When Nb54N [P4/mmm] (no spin) is calculated with r2SCAN meta-GGA, the average volume per atom is 17.8 A^3/atom.
When Hf7TiO16 [P1] is calculated with r²SCAN+rVV10, the average volume per atom is 10.9 A^3/atom.
We ran r²SCANh on PbTeSe3 [Pnma] and found that its average volume per atom is 28.8 A^3/atom.
When ZrFe6Ge6 [P6/mmm] is calculated with r2SCAN meta-GGA, the average volume per atom is 13.9 A^3/atom. As measured, it has a volume of 13.59 Å³/atom (diffraction).
When LaNi4Ge [Cmmm] is calculated with r2SCAN meta-GGA, the average volume per atom is 14.5 A^3/atom.
When LaAgO2 [R-3m] is calculated with HSE06 hybrid DFT, the average volume per atom is 19.4 A^3/atom.
When FePd4 [I4/m] is calculated with r²SCAN+rVV10, the average volume per atom is 14.3 A^3/atom.
When Sn2Te5 [C2/m] is calculated with r2SCAN meta-GGA, the average volume per atom is 36.9 A^3/atom.
We ran r2SCAN meta-GGA on MoRh16Pt7 [Cm] and found that its average volume per atom is 14.2 A^3/atom.
When (NSF3)15(NSeF3) [Cm] is calculated with HSE06+D3, the average volume per atom is 15.8 A^3/atom.
When As14Te13S8 [R-3] is calculated with r²SCAN+rVV10, the average volume per atom is 26.0 A^3/atom.
We ran r2SCAN meta-GGA on UNi2Si2 [I4/mmm] and found that its average volume per atom is 14.9 A^3/atom. Experiment gives it a volume of 15.01 Å³/atom (diffraction).